Task: estimate the RPBE result for Ga_Si (site 2 of 2) in orthorhombic PtPdSi₂ (Pmn2₁) (doped with 12.5% gallium).
Answer: density of electronic states g(E) within roughly 0.4 eV on either side of the Fermi level 0.232 states/eV per atom

As measured, LiTaO3 (R3c) has a volume of 10.56 Å³/atom (diffraction).
Task: estimate the DFT (PBEsol) result for LiNbO3-type LiTaO₃.
Answer: volume per atom 10.5 Å^3/atom

Q: What does DFT (PBEsol) give for monoclinic B₆N₃AsP₂ (Cm) (remark: doubtful: the cell and its end members may not have kept one structure)?
A: The enthalpy of mixing ΔH_mix from the Cm end members B₂NP and B₂NAs is -9.164 meV atom⁻¹.

Task: estimate the DFT (PBEsol) result for the (110) surface of cubic ordered Ta₀.₅Nb₀.₅ (Pm3̄m) (slab thickness = 9.3 Å).
Answer: work function 4.74 eV

Q: What does r2SCAN meta-GGA give for the (112̄0) surface of rhombohedral In₅N₂P₃ (R3m) (slab thickness = 5.8 Å)?
A: The electron affinity is 4.48 eV.

Task: estimate the AM05 result for a sheet of Sb2S3.
Answer: electron affinity 4.63 eV

Task: estimate the DFT-LDA result for V_Li⁰ (6-fold site) in rhombohedral Li₄NI (R3̄m) (calculated in a cell of 24 atoms) (remark: doubtful).
Answer: computed largest spacing between adjacent energy levels near the Fermi level 1.809 eV

Q: What does DFT (PBE) give for Ni_B⁰ in tetragonal LaNi₂B₂C (I4/mmm) (calculated in a cell of 30 atoms)?
A: The density of electronic states g(E) within roughly 0.4 eV on either side of the Fermi level is 0.398 states/eV per atom.

Q: What does DFT (PBEsol) give for the (010) surface of orthorhombic AlBN₂ (Pmc2₁) (slab thickness = 15.0 Å)?
A: The average nearest-neighbor distance is 1.657 angstrom, the film thickness (nucleus to nucleus) is 13.19 angstrom and the minimum interatomic distance is 1.556 angstrom.

Task: estimate the DFT (PBEsol) result for the (110) surface of tetragonal ordered Sc₀.₅Al₀.₅N (P4/mmm) (slab thickness = 10.7 Å).
Answer: average nearest-neighbor distance 2.079 angstrom, film thickness (nucleus to nucleus) 8.693 angstrom and minimum interatomic distance 1.977 angstrom

Q: What does DFT (PBE) give for trigonal ordered CdS₀.₅Se₀.₅ (P3m1)?
A: The bulk modulus B_0 is 48 GPa.

Q: What does MEAM (force field) give for B2 CoAl (Pm3̄m)?
A: The volume per atom is 11.7 Å^3/atom.

Task: estimate the DFT (PBEsol) result for the (110) surface of tetragonal NiCu (P4/nmm) (slab thickness = 3.5 Å).
Answer: average nearest-neighbor distance 2.376 angstrom, film thickness (nucleus to nucleus) 1.735 angstrom and minimum interatomic distance 2.321 angstrom

Task: estimate the DFT-LDA result for Fe_Al in D019 Ti₃Al (1 of 6 replaced) (remark: doubtful: the moment doesn't fit the electron count, so bands are partly filled on this k-mesh).
Answer: net spin magnetization integrated over the cell 2.706 μB and max. atomic spin moment m_s 1.863 μB

Q: What does DFT (PBEsol) give for the (11-20) surface of SrCdF4 (R-3m) (5.9 Å film)?
A: The surface energy per unit area is 0.55 J m-2.

Task: estimate the DFT (PBE) result for Co_Ag in rhombohedral AgCrSe₂ (R3m) (+1% biaxial strain in the (0001) plane, 1/7 doping).
Answer: net spin magnetization integrated over the cell 23 μB and max. atomic spin moment m_s 2.883 μB

Q: What does DFT-LDA give for the (001) surface of KF (Fm-3m) (21.2 Å film)?
A: The electron affinity is 0.92 eV.

Task: estimate the DFT (PBEsol) result for tetragonal WSi₂ (I4/mmm).
Answer: density of electronic states g(E) within roughly 0.4 eV on either side of the Fermi level 0.126 states/eV per atom

Q: What does PBE+D3 give for the (001) surface of rutile-type MgH₂ (slab thickness = 9.0 Å)?
A: The electron affinity is 1.89 eV.

In the lab, bulk HgSe (F-43m) shows a band gap of 0.0 eV (zero-gap material).
Task: estimate the DFT (PBEsol) result for the (110) surface of zinc-blende HgSe (F4̄3m) (slab thickness = 10.9 Å).
Answer: computed energy gap 0.29 eV

In experiments on bulk ZnTe (F-43m), the band gap is 2.3 eV (bulk).
Q: What does DFT (PBEsol) give for the (110) surface of zinc-blende ZnTe (slab thickness = 13.1 Å)?
A: The computed energy gap is 1.48 eV.

Task: estimate the PET-OMat-S (machine-learned potential) result for the (010) surface of orthorhombic TiPtSi (Pnma) (slab thickness = 7.6 Å).
Answer: surface energy per unit area 2.11 J m-2

Task: estimate the DFT (PBEsol) result for Ge substituting for Al in CoAgAl2 (P4/mmm) (under -2.4% of biaxial strain in the (001) plane (on the ordered crystal's own axes), 6.25% Ge).
Answer: lattice parameter a 2.786 angstrom, c 6.988 angstrom, average distance from the dopant site to its 4 nearest neighbors 2.404 angstrom and lattice volume change on a per-atom basis 0.495 %

Task: estimate the DFT-LDA result for trigonal Pt₃Ni₄Ge₃Si (P3m1).
Answer: density of electronic states g(E) within roughly 0.4 eV on either side of the Fermi level 0.438 states/eV per atom